Calculated properties

* BiSbSe3, nanosheet, uniaxially strained by +2% along a shortest lattice vector, transverse dimensions unchanged: HSE06@PBE (remark: doubtful) valence band maximum below the vacuum level 6.03 eV
* Si7C3 [R3m]: PBE D(E) averaged from about 0.2 eV below to about 0.2 eV above EF 0.208 states/eV per atom
* Bi2O3 [#164]: HSE06 calculated VBM–CBM gap 1.98 eV; vs observed: Bi2O3 (α, P21/c): band gap = 2.84 eV (powder)
* Zn3TlPAs2 [P-6m2]: r2SCAN average volume per atom 21.7 A^3/atom
* MgHfO3 [I4/mcm]: AM05 average electron effective mass 0.33 m_0
* TiTaRuCu [#216], at 2 GPa: PBE D(E) averaged from about 0.2 eV below to about 0.2 eV above EF 0.796 states/eV per atom, mean carrier speed at the Fermi energy 2.677 10⁵ m/s
* Ba2TiSnO6 [#123], (100) biaxial strain, ε∥ = -2.4%, ε⊥ = 0: r2SCAN strain energy 21.30 meV atom⁻¹, mean in-plane normal stress in the tension-positive convention -11.31 GPa
* SrSc2NbO6 [Pmc21]: MACE-MPA-0 (machine-learned potential) average volume per atom 12.3 A^3/atom
* ordered Cd0.5Hg0.5Se0.5Te0.5 [#156]: PBE shear modulus (VRH average) 12.88 GPa, Hill-averaged Young's modulus 34.76 GPa, elastic modulus C11 55.85 GPa, elastic modulus C12 32.08 GPa, elastic modulus C13 25.74 GPa, elastic modulus C33 68.38 GPa
* ordered Sn0.25Si0.25Ge0.5 [#122]: PBEsol average volume per atom 24.6 A^3/atom
* NaCsGeCl6 [#216], (110)-plane biaxial strain: +0.8%: PBEsol density 2.753 g/cm³, average nearest-neighbor distance 2.502 Å, minimum first-shell coordination distance d_min of Cs 3.585 Å, largest Cs–ligand distance in the first coordination shell 3.636 Å, strain component in the direction normal to (110) -0.685 %
* GeSi2O6 [C2], +1.2% biaxial strain in the (010) plane: LDA calculated min. direct gap 4.751 eV
* PbZrO2Se [#123]: LDA average electron effective mass 0.12 m_0
* CoAu2Cu [#12], shear strain of +4.5% between the [100] and [010] directions: PBEsol D(E) averaged from about 0.2 eV below to about 0.2 eV above EF 1.012 states/eV per atom, mean carrier speed at the Fermi energy 2.632 10⁵ m/s, near-EF spin polarization -72.30 %, highest spin moment of any atom 1.724 μ_B, strain energy 4.210 meV atom⁻¹, shear stress τ 2.035 GPa
* WO3 [Pm-3m]: PBE K0 232 GPa; vs observed: WO3 (P21/c): bulk modulus = 27 GPa
* cubic LaAlO3 [Pm-3m], +0.8% uniaxial strain along [111]: r2SCAN average volume per atom 10.9 A^3/atom; vs observed: unstrained LaAlO3 (Pm-3m): volume = 11.11 Å³/atom (diffraction)